DFT-PBEsol predicts that CaIr2Sn2 [P4/nmm] has an atomic volume of 21 A^3/atom.
DFT-PBEsol gives Ru5Rh [C2/m] an atomic volume of 13 A^3/atom.
PET-OMat-S (machine-learned potential) gives Sc6SbSe5 [C2/m] an atomic volume of 21 A^3/atom.
PET-MAD-S 1.6 (machine-learned potential) gives Ba2IrAuGe [P4/nmm] an atomic volume of 31 A^3/atom.
rigid-ion Morse (force field) gives Mg3ZnO4 [P4/nmm] an atomic volume of 9 A^3/atom.
DFT (r2SCAN) predicts that Rh5Sn [C2/m] has an atomic volume of 15 A^3/atom.
MACE-MPA-0+D3(BJ) (machine-learned potential) predicts that AgGaP2SeS5 [P1] has an atomic volume of 21 A^3/atom.
AM05 gives NaBC [P-6m2] an atomic volume of 10 A^3/atom.
DFT (r2SCAN) gives MnFeS3 [P21/m] (remark: doubtful) an atomic volume of 17 A^3/atom.
In the lab, Au3Cu (Pm-3m) shows a volume of 17.07 Å³/atom (diffraction). PET-MAD-S 1.6 (machine-learned potential) predicts that Au3Cu [R-3m] has an atomic volume of 16 A^3/atom.
Measurements on SrZnO2 (Pnma) find a volume of 13.90 Å³/atom (diffraction). hybrid DFT (HSE06) gives SrZnO2 [Cmcm] an atomic volume of 14 A^3/atom.
DFT-PBEsol predicts that Ca4AuSnN2 [Amm2] has an atomic volume of 20 A^3/atom.
DFT-PBEsol gives LaAu2ZnGa [I-4m2] an atomic volume of 20 A^3/atom.
DFT-PBEsol gives RhAg8 [I4/mmm] an atomic volume of 16 A^3/atom.
DFT (r2SCAN) gives CsCd2BO3Cl2 [R32] an atomic volume of 27 A^3/atom.
DFT-PBEsol gives BaSrSH2 [C2/m] an atomic volume of 23 A^3/atom.